BiMnTe3 (C2/m), +3% shear strain between [001] and [010] by rev-vdW-DF2 (remark: doubtful) => average DOS within approximately ±0.2 eV of the Fermi level 0.270 states/eV per atom
Ba2HfO6Ru (P4/mmm), +1.6% biaxial strain in the (001) plane by r²SCAN (remark: not the ground state) => average DOS within approximately ±0.2 eV of the Fermi level 0.239 states/eV per atom, degree of spin polarisation around EF -75.45 %, maximum local spin moment 1.595 μ_B, average in-plane stress (tensile positive) 4.767 GPa
Ge2PbSi (Pmm2), +3% uniaxial strain along [100] by LAK (remark: doubtful) => average DOS within approximately ±0.2 eV of the Fermi level 0.044 states/eV per atom
BiCu6Zn (Pmm2), -1% biaxial strain in the (010) plane by LDA => average DOS within approximately ±0.2 eV of the Fermi level 0.288 states/eV per atom
ordered Ba0.5Sr0.5TaO3 (Amm2) by PBEsol => average DOS within approximately ±0.2 eV of the Fermi level 0.245 states/eV per atom
hexagonal close-packed Pd, +6.75% shear strain between [1-100] and [0001] by PBE => average DOS within approximately ±0.2 eV of the Fermi level 2.415 states/eV per atom, average Fermi velocity 2.142 10⁵ m/s, total energy per atom referenced to zero strain 5.955 meV atom⁻¹, shearing stress 1.846 GPa
CV2 (P-3m1), +2.25% biaxial strain in the (0001) plane by PBEsol => average DOS within approximately ±0.2 eV of the Fermi level 0.611 states/eV per atom, average Fermi velocity 2.169 10⁵ m/s, total energy per atom referenced to zero strain 17.82 meV atom⁻¹, average in-plane stress (tensile positive) 11.38 GPa
AgAu5Sn2 (Pm) by rSCAN => average DOS within approximately ±0.2 eV of the Fermi level 0.244 states/eV per atom
orthorhombic GeNi (Pnma), +1.6% biaxial strain in the (001) plane by PBE => average DOS within approximately ±0.2 eV of the Fermi level 0.285 states/eV per atom, total energy per atom referenced to zero strain 4.462 meV atom⁻¹, average in-plane stress (tensile positive) 3.275 GPa
FeSi (Fm-3m) by PBE (remark: not the ground state) => average DOS within approximately ±0.2 eV of the Fermi level 1.467 states/eV per atom, average Fermi velocity 2.652 10⁵ m/s, degree of spin polarisation around EF -60.16 %, maximum local spin moment 1.470 μ_B, relative total energy (P213 phase taken as zero) 756.8 meV atom⁻¹
BiNbTe4 (P-6m2) by rev-vdW-DF2 => average DOS within approximately ±0.2 eV of the Fermi level 0.939 states/eV per atom
ordered Hf0.5Zr0.5SnSe4, freestanding sheet by PBE => average DOS within approximately ±0.2 eV of the Fermi level 0.213 states/eV per atom
NV2 (I41/amd) by LDA => average DOS within approximately ±0.2 eV of the Fermi level 0.864 states/eV per atom
BiIn (Immm), -0.5% uniaxial strain along [100] by PBE => average DOS within approximately ±0.2 eV of the Fermi level 0.442 states/eV per atom, average Fermi velocity 11.62 10⁵ m/s
hexagonal CW by r²SCAN => average DOS within approximately ±0.2 eV of the Fermi level 0.131 states/eV per atom, polycrystalline shear modulus in the Voigt-Reuss-Hill approximation 297.4 GPa, Hill-averaged Young's modulus 714.6 GPa, C11 734.5 GPa, C12 236.1 GPa, C13 167.7 GPa; vs experimental value: shear modulus = 262 GPa (298 K), Young's modulus = 720 GPa (298 K), C11 = 720 GPa (single crystal, ultrasonic pulse-echo), C12 = 254 GPa (single crystal), C13 = 267 GPa (single crystal)
Ti2SiGe (C2/m), +5.4% shear strain between [001] and [010] by PBEsol => average DOS within approximately ±0.2 eV of the Fermi level 0.558 states/eV per atom, total energy per atom referenced to zero strain 6.523 meV atom⁻¹, shearing stress 2.871 GPa